DFT results

r2SCAN+D3(BJ) run on InGa4As4Sb (Imm2), (100) slab, 8.3 Å thick finished: calculated smallest direct gap = 0.993 eV
DFT (LDA) run on InClBr2 (C2), sheet, 2 layers finished: calculated smallest direct gap = 2.883 eV
HSE06@PBE run on Al2GaPAs2 (Imm2), (010) surface, 17.8 Å film finished: calculated smallest direct gap = 2.269 eV
DFT-HSE06 run on La2WO6 (Pmn2_1), (100) slab, 11.0 Å thick finished: calculated smallest direct gap = 4.381 eV
DFT-HSE06 run on Ag2HgGeS2Se2 (Fmm2) finished: calculated smallest direct gap = 0.820 eV
DFT-HSE06 run on CaZn2Sb2 (Amm2), (110) slab, 12.2 Å thick (remark: doubtful: the cells may differ in a second way, such as a distortion that only some of them made, so their differences needn't come from the stated change) finished: calculated smallest direct gap = 0.965 eV [lab value: bulk CaZn2Sb2 (P-3m1): band gap = 0.26 eV (polycrystal, thermal gap from the Seebeck maximum)]
SCAN+rVV10 run on MgZrIrIn (F-43m) finished: calculated smallest direct gap = 1.436 eV
DFT-HSE06 run on BeCd2ZnS4 (R3m), (11-20) slab, 5.8 Å thick finished: calculated smallest direct gap = 3.182 eV
DFT-HSE06 run on Rb2O (R-3m), (11-20) slab, 4.2 Å thick (remark: doubtful: the cells may differ in a second way, such as a distortion that only some of them made, so their differences needn't come from the stated change) finished: calculated smallest direct gap = 1.117 eV
DFT-HSE06 run on SrPb2F6 (Immm) finished: calculated smallest direct gap = 6.251 eV
DFT-HSE06 run on alpha-PbO2-type MgF2 finished: calculated smallest direct gap = 9.567 eV [lab value: MgF2 (P42/mnm): band gap = 12.0 eV]
rVV10 run on MgSnGe2O6 (R3), atomically thin sheet, thickness of 3 layers finished: calculated smallest direct gap = 2.791 eV